Computed values

Fe6CuSn4 (#166), at p = 5 GPa
functional: GGA-PBEsol
mean atomic volume: 14.4 Å³ per atom

MgLaScO4 (I4mm), at 8 GPa
functional: GGA-PBEsol
mean atomic volume: 11.5 Å³ per atom

KBiHf2O6 (#38), at p = 5 GPa
functional: r²SCAN
mean atomic volume: 13.6 Å³ per atom

hexagonal potassium antimonide
functional: r²SCAN
mean atomic volume: 43.0 Å³ per atom
observed: volume 42.02 Å³/atom (diffraction)